DFT results

DFT (PBE) gives TaSbS5 (space group I4mm) a ρ of 2.925 g/cm3, a mean nearest-neighbor separation of 2.372 Å, a cell length a of 6.151 Å, a c lattice constant of 13.90 Å and a mean distance between the sulfur site and the 2 closest atoms of 2.597 Å.
DFT (r2SCAN) gives TaNb2PO10 (space group Pm) a ρ of 4.364 g/cm3, a mean nearest-neighbor separation of 1.768 Å, a cell length a of 5.460 Å, a b-axis lattice constant of 3.419 Å, a c lattice constant of 11.43 Å and a conventional-cell β of 96.00 °.
DFT (PBEsol) gives Mn2Ni4AuSi (space group R-3m) a ρ of 9.973 g/cm3, a mean nearest-neighbor separation of 2.380 Å, a cell length a of 4.051 Å, a c lattice constant of 20.02 Å and a mean distance between the gold site and the 14 closest atoms of 2.695 Å.
DFT (r2SCAN) predicts that cubic perovskite cesium cadmium bromide (space group Pm-3m) has a ρ of 4.713 g/cm3, a mean nearest-neighbor separation of 3.004 Å, a cell length a of 5.549 Å and a mean distance between the cadmium site and the 6 closest atoms of 2.775 Å. In experiments on it, a = 5.33 Å (diffraction). In experiments on CsCdBr3 (hexagonal, P63/mmc), the density is 4.77 g/cm³.
DFT (PBE) gives ω-tantalum a ρ of 16.12 g/cm3, a mean nearest-neighbor separation of 2.730 Å, a cell length a of 4.863 Å, a c lattice constant of 2.730 Å and a mean first-shell distance at the Ta site of 3.004 Å. In experiments on Ta (Im-3m), the density is 16600 kg/m³ (at STP).
DFT (PBE) predicts that NaAg3Li4S4 (space group P-43m) (biaxial ε∥ = +2%, (001) plane) has a ρ of 3.674 g/cm3, a mean nearest-neighbor separation of 2.630 Å, a min. Li–1NN distance of 2.604 Å, a maximum first-shell bond length around lithium of 2.656 Å and a strain perpendicular to the (001) plane of -1.758 %.
DFT (PBEsol) gives Be2Cd2Se3Te (space group P3m1) a ρ of 5.322 g/cm3, a mean nearest-neighbor separation of 2.384 Å, a cell length a of 4.021 Å, a c lattice constant of 13.54 Å and a mean distance between the beryllium site and the 4 closest atoms of 2.380 Å.
DFT (PBEsol) gives Cu2ZnPbO4 (space group P-3m1) a ρ of 6.877 g/cm3, a mean nearest-neighbor separation of 1.888 Å, a cell length a of 3.344 Å, a c lattice constant of 11.56 Å and a mean distance between the lead site and the 6 closest atoms of 2.321 Å.